First-principles data

cubic Sr2GaCrO6 (space group Fm-3m); r²SCAN+U; net magnetization: 0.10 Bohr magnetons per atom
monoclinic CsMg4B3N6 (space group P21/c); r2SCAN meta-GGA; ΔH_f: -1.01 eV atom⁻¹
tetragonal Ca4Mg2OsO4 (space group I4/mmm); r²SCAN+rVV10; calculated VBM–CBM gap: 0.00 eV
orthorhombic Mn5Co6Si (space group Immm), neutral missing Co atom (VCo), Co-rich; r2SCAN meta-GGA; ΔE_f: 2.23 eV
monoclinic Bi16NiPtTi14O56 (space group C2); r2SCAN meta-GGA; theoretical density: 7.52 g cm⁻³; atomization energy per atom: 5.31 eV atom⁻¹
AcTeBr (space group Pnma); r2SCAN meta-GGA; ΔH_f: -2.10 eV atom⁻¹
AgAu2 (space group P-3m1), (0001) surface, slab: large; RPBE; RPBE ΔE_ads(*O): 2.60 eV; RPBE adsorption energy of OH: 1.44 eV; RPBE adsorption energy of O relative to that of OH: 1.16 eV
AgSc31Se32S16 (space group P1); r²SCANh; theoretical density: 4.07 g cm⁻³
monoclinic Hf4InN (space group P2/m); r2SCAN meta-GGA; ΔH_f: -0.74 eV atom⁻¹
orthorhombic InAlP2 (space group Pmc21); r2SCAN meta-GGA; ΔH_f: -0.55 eV atom⁻¹
Ag2CdSiTe2Se2 (space group C2); r²SCAN+rVV10; theoretical density: 5.73 g cm⁻³; energy above the convex hull of competing phases: 60 meV atom⁻¹; atomization energy per atom: 3.15 eV atom⁻¹
monoclinic SiO2 (silica) (space group C2/m); r2SCAN meta-GGA; V/N: 19.8 Å³ per atom; vs experiment: volume 19.52 Å³/atom (340 K, diffraction)
Ag2SiS3 (space group C2/m); r²SCAN+rVV10; ΔH_f: -0.41 eV atom⁻¹
monoclinic ZrGe7O16 (space group C2); HSE06 hybrid DFT; ΔH_f: -1.88 eV atom⁻¹
hexagonal Ga6As4O15 (space group P63mc); r2SCAN meta-GGA; ΔH_f: -1.69 eV atom⁻¹
rhombohedral CsYAc2Sb2Te2 (space group R-3m); r²SCAN+rVV10; net magnetization: 0.00 Bohr magnetons per atom